Calculated properties

## cubic BAs (space group F-43m), -2.25% uniaxial strain along [110]
DFT (PBEsol) results
volume: 13.4 Å³/atom
expt.: unstrained BAs (F-43m): volume 13.63 Å³/atom (diffraction)

## YC$_{2}$ (space group P6/mmm), constrained to the YB$_{2}$ lattice
DFT (PBEsol) results
remark: doubtful
mean Fermi velocity: 6.529 10⁵ m/s

## W2AlN (space group P63/mmc)
r2SCAN meta-GGA results
density of states within about 0.2 eV of the Fermi level: 0.423 states/eV per atom

## AlBN$_{2}$ (space group P$\bar{4}$m2), (001) plane strained biaxially by +4.5%
DFT (PBEsol) results
shear modulus (Hill average): 160.0 GPa
Young's modulus (Hill average): 385.0 GPa
elastic constant C11: 429.9 GPa
elastic constant C12: 44.34 GPa
elastic constant C13: 154.7 GPa

## PtCu3 (space group Pm-3m)
r2SCAN meta-GGA results
lowest optical phonon at the zone centre (negative if imaginary): 138.7 cm⁻¹

## Ba2Mg4Sb3As (space group Cm)
DFT-LDA results
volume: 29.4 Å³/atom

## SnGeO$_{4}$ (space group I$\bar{4}$m2), (100) plane strained biaxially by -1.5%
DFT (PBEsol) results
longitudinal speed of sound in a polycrystal: 6.616 km/s
transverse speed of sound in a polycrystal: 3.245 km/s
elastic Debye temperature: 474.9 K

## VNbCN (space group R3m)
PET-OMat-S (machine-learned potential) results
volume: 10.2 Å³/atom

## ScInN$_{2}$ (space group P4/mmm)
DFT (PBEsol) results
lattice constant a: 3.214 Å
lattice constant c: 4.600 Å
density: 6.564 g/cm³
mean distance to the nearest neighbour: 2.272 Å
shortest distance from In to its first shell of neighbours: 2.272 Å
longest distance from In to its first shell of neighbours: 2.300 Å

## CaZnSe$_{2}$ (space group P3m1)
DFT (PBE) results
mean electron mass: 0.14 m_e

## Mg$_{6}$BiAs$_{3}$ (space group Cm)
DFT-LDA results
remark: doubtful
hole mass (harmonic mean over directions): 0.282 m_e

## half-Heusler ScNiSb, uniaxial strain ∥ [001]: -2.4%
PET-OMat-S+D3(BJ) (machine-learned potential) results
energy relative to the unstrained cell: 6.627 meV/atom
uniaxial stress, positive in tension: -4.971 GPa

## zinc-blende CdS (space group F$\bar{4}$3m), (001) plane strained biaxially by +2.4%
PBEsol+D3 results
hole mass (harmonic mean over directions): 0.293 m_e
energy relative to the unstrained cell: 3.890 meV/atom
mean in-plane stress, positive in tension: 1.035 GPa
expt.: unstrained CdS (P63mc): hole mass 0.8 m_e (density-of-states)

## K2MgI4 (space group I4/mmm)
r2SCAN meta-GGA results
density: 3.436 g/cm³
mean distance to the nearest neighbour: 3.065 Å
lattice constant a: 5.786 Å
lattice constant c: 17.61 Å
mean distance from the I site to its first shell of neighbours: 2.897 Å

## AlBP2 (space group P-4m2)
DFT (PBEsol) results
elastic Debye temperature: 700.6 K

## antifluorite Li2Se (space group Fm-3m)
DFT (PBEsol) results
hole mass (harmonic mean over directions): 0.557 m_e
shear modulus (Hill average): 26.89 GPa
Young's modulus (Hill average): 64.28 GPa
elastic constant C11: 68.28 GPa
elastic constant C12: 18.57 GPa

## GaYN$_{2}$ (space group P$\bar{4}$m2)
DFT (PBEsol) results
hole mass (harmonic mean over directions): 1.358 m_e
shear modulus (Hill average): 32.61 GPa
Young's modulus (Hill average): 90.63 GPa
elastic constant C11: 224.8 GPa
elastic constant C12: 67.52 GPa

## RuB2 (space group Fddd)
DFT (PBEsol) results
remark: without LO-TO splitting
top optical phonon: 692 cm-1

## wurtzite ZnO, (0001) plane strained biaxially by -2.4%
PET-MAD-S 1.6 (machine-learned potential) results
mean lattice thermal conductivity at 300 K: 54.07 W/(m K)
lattice thermal conductivity across the c axis at 300 K: 47.93 W/(m K)
lattice thermal conductivity along the c axis at 300 K: 66.36 W/(m K)
mean lattice thermal conductivity at 300 K with a single isotope of each element: 61.55 W/(m K)
expt.: unstrained ZnO (P63mc): thermal conductivity 60 W/(m K) (ceramic, 298 K, 0.5% porosity), thermal conductivity 54 W/(m K) (single crystal, along c, 300 K); unstrained ZnO (wurtzite, P63mc): thermal conductivity 60 W/(m K) (in the basal plane)

## CsCl-type SiRu (space group Pm-3m)
r2SCAN meta-GGA results
density of states within about 0.2 eV of the Fermi level: 0.113 states/eV per atom
Drude plasma energy (mean over directions): 5.758 eV
resistivity times mean free path, ρλ (mean over directions): 17.84 10⁻¹⁶ Ω m²

## 3C-SiC
PBE+D3(BJ) results
mean electron mass: 0.29 m_e
expt.: electron mass 0.31 m_e (zincblende)

## TaTiC2 (space group P-4m2), on the lattice of TaSiC2
DFT (PBEsol) results
density of states within about 0.2 eV of the Fermi level: 0.340 states/eV per atom
mean Fermi velocity: 5.624 10⁵ m/s
Drude plasma energy (mean over directions): 4.991 eV
Drude plasma energy (in the basal plane): 5.104 eV
Drude plasma energy (along c): 4.757 eV
resistivity times mean free path, ρλ (mean over directions): 11.89 10⁻¹⁶ Ω m²

## face-centered cubic Ag, (001) plane strained biaxially by +0.75%
PBEsol+SOC results
remark: doubtful: the k-mesh, or the interpolation on it, may be too coarse
volume: 16.6 Å³/atom
expt.: unstrained Ag (Fm-3m): volume 17.06 Å³/atom (diffraction)

## wurtzite BP (space group P6$_{3}$mc)
MS2 results
energy of formation: -0.52 eV/atom
expt.: BP (F-43m): formation enthalpy -115 kJ/mol (give or take 0.024, from β-rhombohedral boron and white phosphorus, at 298 K, by fluorine combustion calorimetry)

## Ga$_{2}$PAs (space group P3m1)
DFT (PBEsol) results
remark: without LO-TO splitting
top optical phonon: 349 cm-1

## LaCl$_{3}$ (space group Fm$\bar{3}$m)
DFT (PBEsol) results
theoretical smallest direct gap: 2.616 eV
expt.: LaCl3 (P63/m): band gap 7.0 eV

## L12 TiPt3 (space group Pm-3m)
DFT (PBEsol) results
phonon-limited resistivity at 300 K: 13.6 μΩ cm

## Al$_{2}$BP$_{3}$ (space group I$\bar{4}$m2), uniaxial strain ∥ [100]: +1%
DFT (PBEsol) results
remark: without LO-TO splitting
top optical phonon: 637 cm-1

## SnSi$_{3}$ (space group P$\bar{4}$m2), uniaxial strain ∥ [100]: -0.8%
r2SCAN meta-GGA results
energy relative to the unstrained cell: 0.634 meV/atom
uniaxial stress, positive in tension: -1.106 GPa

## tetragonal GeO$_{2}$
PBEsol on HSE06 bands + spin-orbit coupling results
electron mobility at 300 K (mean over directions): 389.1 cm²/(V s)
electron mobility at 300 K (in the basal plane): 340.8 cm²/(V s)
electron mobility at 300 K (along c): 485.9 cm²/(V s)
electron mobility at 300 K (in the strained plane, on average): 340.8 cm²/(V s)
electron mobility at 300 K (normal to the strained plane): 485.9 cm²/(V s)

## Cd2STe (space group P-4m2)
PBEsol on HSE06 bands + spin-orbit coupling results
electron mobility at 300 K (mean over directions): 676.9 cm²/(V s)
electron mobility at 300 K (in the basal plane): 676.3 cm²/(V s)
electron mobility at 300 K (along c): 678.3 cm²/(V s)
electron mobility at 300 K (in the strained plane, on average): 676.3 cm²/(V s)
electron mobility at 300 K (normal to the strained plane): 678.3 cm²/(V s)
hole mobility at 300 K (mean over directions): 114.0 cm²/(V s)

## delafossite AgInO$_{2}$, (0001) plane strained biaxially by -1%
DFT (PBEsol) results
shear modulus (Hill average): 31.45 GPa
Young's modulus (Hill average): 87.37 GPa
elastic constant C11: 181.1 GPa
elastic constant C12: 80.09 GPa
elastic constant C13: 94.14 GPa